DFT results

| crystal | space group | system | method | remark | result | expt. |
|---|---|---|---|---|---|---|
| AlInSi2O7 | C2 | - | MACE-MPA-0 (machine-learned potential) | - | lowest Γ-point phonon frequency excluding acoustic modes (imaginary reported as negative) 77.30 cm-1 | - |
| CaZnO2 | I4_1/amd | - | PBEsol | doubtful | orientationally averaged effective hole mass (harmonic average) 1.129 m_0 | - |
| rock-salt CdS | Fm-3m | +4.5% uniaxial strain along [001] | PET-OMAD-S (machine-learned potential) | - | atomic volume 20.2 Å3/atom | unstrained CdS (F-43m): volume 24.81 Å³/atom (diffraction) |
| Ba2GeO4 | Pnma | - | HSE06 | - | computed band gap E_g 5.93 eV | - |